DFT results

crystal  symmetry  system  functional  work function φ [eV]  expt.
In$_{2}$AlN$_{3}$ (indium aluminum nitride)  P$\bar{3}$m1, No. 164  (10$\bar{1}$0) face, film 8.2 angstroms in thickness  DFT-r2SCAN  5.11  -
4H(a)-TaSe$_{2}$  -  two-dimensional crystal, number of layers: 2  r2SCAN+rVV10  5.61  TaSe2 (P63/mmc): work function 5.5 eV (film, 4 layers, in-situ ultraviolet photoemission)
Zr2NbTe6  C2/m  sheet, 1 layer  DFT-r2SCAN  4.80  -
CaRuCuSi$_{2}$ (calcium ruthenium copper silicide)  I$\bar{4}$m2, No. 119  (100) face, film 8.0 angstroms in thickness  DFT-PBEsol  3.97  -
(10$\bar{1}$0) intermetallic Ba$_{2}$Al surface  P$\bar{6}$2m, No. 189  film 7.6 angstroms in thickness  DFT-r2SCAN  2.06  -
Rh5Ge3  -  (100) film, about 14 Å thick  DFT-PBEsol  4.58  -
W6Ag  -  (110) film, about 8 Å thick ({521} on the underlying cubic axes)  DFT-PBEsol  4.15  -
Sn$_{2}$Se$_{3}$ (tin selenide)  R$\bar{3}$m, No. 166  two-dimensional crystal, number of layers: 3  r2SCAN+D3(BJ)  5.04  -